Relaxed structures from a DFT study of vanadium (V, which isn't a vacancy) on Ti's site in BaTiO3 (R3m)

They can include metastable forms and reference structures, such as a clean host or a free molecule. Learned potentials proposed many of the starting structures, and made any amorphous part.

A periodic cell (Ba12O36Ti11V, charge -3, net moment 4 μB), relaxed in DD-RSH-CAM with forces of up to 0.19 eV/Å left:
60
Lattice="-5.6797 6.5584 -4.6628 2.8399 8.198 4.6628 5.6797 6.5584 -4.6628" pbc="T T T"
Ba 0.015 9.842 -6.985
O 1.53 12.225 -7.025
O 2.847 9.773 -6.893
O 1.474 17.242 -6.915
V 0.007 13.117 -5.808
Ba 2.86 11.479 -4.663
O -2.824 6.473 -4.58
Ba 0.018 6.532 -4.642
O 2.815 6.57 -4.622
O 4.301 9.055 -4.6
O 2.833 16.388 -4.564
O -1.36 9.042 -4.53
O 1.401 9.027 -4.549
O 0.01 11.386 -4.525
O 1.489 14.002 -4.545
O 4.207 13.979 -4.547
Ti 0.04 9.834 -3.563
Ti 2.81 14.774 -3.575
Ti 5.656 9.762 -3.538
O 2.803 3.355 -2.379
O 4.173 5.697 -2.395
O 5.696 8.325 -2.383
Ba -2.826 8.173 -2.323
Ba 2.848 8.197 -2.325
O 4.225 10.689 -2.279
Ba 0.012 13.11 -2.319
O 2.816 13.1 -2.254
Ba 5.674 13.108 -2.346
O 1.409 15.598 -2.266
O -1.37 5.75 -2.235
O 1.368 5.775 -2.249
O -0.002 8.159 -2.208
O -1.459 10.669 -2.218
O 1.437 10.661 -2.246
O -2.837 13.055 -2.233
O 4.273 15.612 -2.223
Ti -2.833 11.467 -1.265
Ti 0.037 6.524 -1.207
Ti 2.847 11.54 -1.191
Ti 5.677 16.339 -1.25
Ti 0.014 16.382 -1.167
O 1.412 2.497 0.036
Ba 2.842 4.926 -0.018
Ba 0.023 9.828 -0.006
Ba 5.666 9.854 -0.012
O 1.434 12.269 0.048
O 4.215 12.282 -0.004
O 7.065 12.309 0.039
Ba 8.507 14.746 0.006
O 0.006 4.942 0.054
O 1.416 7.373 0.09
O 4.17 7.407 0.098
O 2.82 9.79 0.067
O -1.386 12.286 0.075
Ti 2.903 8.228 1.098
Ti -0.072 13.138 1.137
Ti 5.784 13.086 1.164
O 4.16 8.973 2.335
Ba 2.836 11.484 2.305
O 1.358 9.023 2.431

A periodic cell (Ba12O36Ti11V, charge -3, net moment 2 μB), relaxed in DD-RSH-CAM with forces of up to 0.13 eV/Å left:
60
Lattice="-5.6797 6.5584 -4.6628 2.8399 8.198 4.6628 5.6797 6.5584 -4.6628" pbc="T T T"
Ba 0.013 9.845 -6.969
O 1.53 12.228 -7.013
O 2.851 9.774 -6.884
O 1.48 17.248 -6.895
Ti -2.83 8.19 -5.807
V 0.007 13.12 -5.792
Ba 2.857 11.478 -4.652
O -2.823 6.472 -4.565
Ba 0.012 6.543 -4.623
O 2.817 6.579 -4.618
Ba 5.668 6.558 -4.639
O -4.257 9.055 -4.614
O 4.312 9.061 -4.585
O -1.359 9.049 -4.516
O 1.397 9.034 -4.538
O 0.007 11.392 -4.514
O 1.491 14.002 -4.532
O 4.216 13.975 -4.544
O 2.84 16.385 -4.545
Ti 2.809 14.772 -3.561
Ti -2.911 4.949 -3.502
Ti 2.941 4.896 -3.47
Ti 0.042 9.839 -3.549
Ti 5.64 9.769 -3.513
O 2.81 3.362 -2.369
O 4.176 5.699 -2.381
O 5.699 8.328 -2.367
Ba 0.004 3.293 -2.331
Ba -2.83 8.182 -2.309
Ba 2.845 8.2 -2.313
O 4.239 10.686 -2.278
Ba 0.01 13.117 -2.306
Ba 5.674 13.105 -2.33
O 1.414 15.6 -2.255
O -1.37 5.748 -2.229
O 1.376 5.775 -2.25
O 0 8.162 -2.197
O -1.458 10.674 -2.199
O 1.44 10.663 -2.237
O -2.838 13.057 -2.215
O 2.822 13.103 -2.247
O 4.279 15.612 -2.215
Ti 0.038 6.529 -1.191
Ti -2.835 11.479 -1.249
Ti 2.841 11.553 -1.171
Ti 5.673 16.335 -1.24
Ba 2.84 4.927 0.001
Ba 0.023 9.833 0.001
Ba 5.674 9.859 0.006
O 1.446 12.265 0.048
O 4.211 12.279 -0.002
O 0.013 4.948 0.064
O 1.412 7.371 0.096
O 4.168 7.41 0.109
O 2.825 9.791 0.076
O -1.383 12.29 0.093
O 7.07 12.315 0.054
Ti 2.906 8.237 1.11
O 4.159 8.973 2.347
O 1.355 9.025 2.44

A periodic cell (Ba12O36Ti11V, charge -3, net moment 2 μB), relaxed in HSE06 with forces of up to 0.13 eV/Å left:
60
Lattice="-5.6797 6.5584 -4.6628 2.8399 8.198 4.6628 5.6797 6.5584 -4.6628" pbc="T T T"
Ba -0.004 13.114 -9.296
Ba 0.009 9.844 -6.962
O 1.514 12.24 -7.001
O 2.853 9.787 -6.892
O 1.475 17.242 -6.895
Ti -2.83 8.188 -5.807
V 0.005 13.122 -5.793
Ba -2.838 11.479 -4.657
O -2.823 6.481 -4.569
Ba 0.009 6.553 -4.622
O 2.82 6.584 -4.617
O -4.255 9.047 -4.611
O 4.304 9.052 -4.587
Ba 2.858 11.476 -4.644
O 2.836 16.389 -4.552
O -1.367 9.049 -4.529
O 1.4 9.035 -4.549
O 0.008 11.41 -4.53
O 1.478 13.993 -4.545
O 4.218 13.971 -4.547
Ti 2.808 14.772 -3.569
Ti -2.917 4.948 -3.493
Ti 2.943 4.895 -3.463
Ti 0.04 9.847 -3.549
Ti 5.637 9.767 -3.498
O 2.813 3.356 -2.354
O 4.188 5.71 -2.366
O 5.695 8.306 -2.355
Ba 0.006 3.287 -2.322
O 1.381 5.772 -2.255
Ba -2.829 8.183 -2.314
Ba 2.842 8.206 -2.308
O 4.251 10.678 -2.282
Ba 0.005 13.119 -2.299
Ba 5.676 13.102 -2.328
O 1.411 15.596 -2.254
O -1.376 5.745 -2.231
O -0.001 8.166 -2.207
O -1.453 10.672 -2.211
O 1.434 10.662 -2.247
O -2.841 13.065 -2.221
O 2.822 13.101 -2.247
O 4.278 15.609 -2.22
Ti 0.041 6.528 -1.189
Ti -2.832 11.478 -1.244
Ti 2.84 11.557 -1.165
Ti 5.674 16.336 -1.232
Ba 0.022 9.834 0.004
Ba 5.669 9.861 0.014
O 1.45 12.265 0.047
O 4.213 12.282 0.003
O 0.014 4.946 0.06
O 1.409 7.37 0.089
O 4.186 7.406 0.101
O 2.823 9.794 0.073
O -1.39 12.283 0.089
O 7.071 12.315 0.055
Ti 2.91 8.233 1.113
O 4.172 8.98 2.349
O 1.365 9.024 2.436

A periodic cell (Ba12O36Ti11V, charge -3, net moment 4 μB), relaxed in DD-RSH-CAM with forces of up to 0.14 eV/Å left:
60
Lattice="-5.6797 6.5584 -4.6628 2.8399 8.198 4.6628 5.6797 6.5584 -4.6628" pbc="T T T"
Ba 0.013 9.851 -6.993
O 1.498 12.25 -7.029
O 2.841 9.73 -6.888
O 1.433 17.242 -6.937
V 0.009 13.112 -5.793
O -2.841 6.65 -4.705
Ba -2.841 11.451 -4.673
Ba 2.852 11.469 -4.652
O 2.812 6.514 -4.591
Ba -5.652 6.553 -4.636
Ba 0.012 6.552 -4.648
O -1.393 9.03 -4.587
O 1.392 9.005 -4.558
O 4.279 9.05 -4.593
O 4.228 13.982 -4.553
O 2.835 16.365 -4.576
O 0.01 11.369 -4.532
O 1.501 13.987 -4.527
Ti 0.047 9.828 -3.556
Ti 2.848 14.766 -3.597
Ti -2.865 4.919 -3.47
Ti 2.945 4.924 -3.499
Ti 5.681 9.772 -3.495
O 4.172 5.676 -2.37
Ba -2.848 8.188 -2.355
O 5.68 8.314 -2.367
Ba 0.023 3.271 -2.324
O 2.816 3.275 -2.301
Ba 2.855 8.204 -2.332
O 1.421 10.642 -2.261
O -1.48 10.655 -2.264
O 4.212 10.69 -2.272
O -2.851 13.092 -2.261
Ba 0.018 13.103 -2.325
Ba 5.689 13.09 -2.331
O -1.412 15.604 -2.263
O 1.395 15.632 -2.259
O -1.347 5.781 -2.229
O 1.377 5.765 -2.246
O -0.003 8.175 -2.223
O 2.825 13.094 -2.242
O 4.281 15.586 -2.224
Ti 0.018 6.5 -1.227
Ti -2.775 11.505 -1.236
Ti 2.852 11.553 -1.167
Ti 0.013 16.33 -1.207
Ti 5.695 16.361 -1.248
O 1.39 2.524 0.047
Ba 0.019 9.838 -0.027
Ba 5.679 9.853 -0.02
O -1.502 12.242 -0.038
O 1.421 12.279 0.017
O 4.203 12.265 0.023
O -0.006 4.972 0.052
O 1.446 7.411 0.103
O 4.183 7.422 0.126
O 2.821 9.796 0.098
O 7.031 12.295 0.052
Ti 2.857 8.188 1.078
O 1.383 9.015 2.452

A periodic cell (Ba12O36Ti11V, net moment 1 μB), relaxed in DD-RSH-CAM with forces of up to 0.12 eV/Å left:
60
Lattice="-5.6797 6.5584 -4.6628 2.8399 8.198 4.6628 5.6797 6.5584 -4.6628" pbc="T T T"
O -2.84 9.825 -6.886
O 2.833 9.777 -6.871
O 1.428 12.342 -6.897
O 0.041 14.743 -6.9
O 1.465 17.255 -6.871
O -1.277 12.378 -6.768
V 0.013 13.12 -5.928
Ba 5.671 6.557 -4.66
Ba -2.838 11.478 -4.659
Ba 2.845 11.478 -4.692
O -2.839 6.529 -4.568
O -1.376 9.049 -4.551
O 1.437 13.951 -4.564
O 2.837 6.499 -4.513
O 1.389 9.03 -4.544
O 4.307 9.034 -4.544
O 0.035 11.425 -4.55
O 4.209 13.959 -4.546
O 2.836 16.347 -4.543
Ti 0.012 9.839 -3.622
Ti 5.687 9.808 -3.605
Ti 2.83 14.747 -3.618
Ba 5.676 13.115 -2.36
Ba -2.842 8.193 -2.349
Ba 2.852 8.199 -2.342
Ba -0.008 13.12 -2.35
Ba 2.846 18.04 -2.342
O 1.405 5.746 -2.215
O -1.361 5.759 -2.217
O 0.011 8.142 -2.209
O -1.46 10.691 -2.214
O 1.445 10.671 -2.218
O 4.202 10.688 -2.213
O -2.838 13.08 -2.209
O 2.818 13.076 -2.223
O -1.388 15.62 -2.215
O 1.369 15.614 -2.229
O 4.291 15.591 -2.21
Ti 0.012 6.546 -1.285
Ti -2.837 11.482 -1.279
Ti 2.814 11.47 -1.294
Ti -0.01 16.399 -1.288
Ti 5.669 16.386 -1.278
Ba -0.007 9.839 -0.017
Ba 5.678 9.814 -0.033
Ba 2.819 14.765 -0.022
O 1.392 2.496 0.099
O 0.005 4.873 0.122
O 1.463 7.398 0.118
O 4.223 7.435 0.117
O 2.822 9.805 0.119
O -1.392 12.328 0.126
O 1.364 12.329 0.12
O 4.275 12.31 0.097
O 7.047 12.324 0.14
Ti 2.838 8.203 1.046
Ti 5.61 13.072 1.03
Ti -0.024 13.139 1.053
Ba 2.81 11.471 2.324
O 1.37 9.036 2.456

A periodic cell (Ba12O36Ti11V, atomic moments summing to 0.9 μB), relaxed in r2SCAN with forces of up to 0.17 eV/Å left:
60
Lattice="-5.6797 6.5584 -4.6628 2.8399 8.198 4.6628 5.6797 6.5584 -4.6628" pbc="T T T"
Ba 0.006 13.112 -9.313
Ba 0.005 9.838 -6.995
O -2.843 9.807 -6.89
O 2.853 9.817 -6.893
O -1.394 12.273 -6.92
O 1.401 12.277 -6.924
O 1.435 17.205 -6.901
O 0.004 14.631 -6.806
V 0 13.116 -5.882
Ba 0.002 6.556 -4.657
Ba -2.832 11.488 -4.664
Ba 2.829 11.481 -4.667
O -2.838 6.537 -4.561
O 2.848 6.539 -4.561
O -1.39 9.042 -4.571
O 1.394 9.048 -4.568
O 0.003 11.486 -4.592
O 1.46 13.932 -4.572
O 4.248 13.953 -4.568
Ba -0.003 16.402 -4.64
O 2.841 16.366 -4.572
O 1.4 18.857 -4.588
O -4.29 9.025 -4.549
O 4.296 9.027 -4.539
Ti -0.001 9.843 -3.572
Ti 5.676 9.898 -3.589
Ti 2.836 14.748 -3.583
Ba -2.839 8.192 -2.324
Ba 2.838 8.199 -2.32
O -1.439 10.672 -2.256
Ba -0.003 13.12 -2.319
Ba 5.686 13.125 -2.309
O -1.386 5.76 -2.235
O 1.397 5.761 -2.239
O 0.004 8.187 -2.241
O 1.45 10.679 -2.243
O 4.255 10.658 -2.236
O -2.844 13.085 -2.233
O 2.853 13.087 -2.236
O -1.397 15.583 -2.234
O 1.395 15.586 -2.239
O 4.291 15.592 -2.232
Ti 0.002 6.577 -1.256
Ti -2.845 11.478 -1.238
Ti 2.838 11.484 -1.225
Ti -0.005 16.39 -1.241
Ti 5.681 16.395 -1.248
Ba 0.003 9.848 0.008
O 0.003 4.899 0.09
O 1.436 7.396 0.1
O 4.223 7.379 0.089
O 2.843 9.807 0.095
O -1.391 12.296 0.075
O 1.4 12.313 0.087
O 4.292 12.312 0.095
Ti 2.843 8.186 1.088
Ti -0.03 13.128 1.105
Ti 5.705 13.13 1.105
Ba 2.845 11.476 2.322
O 1.397 9.037 2.431
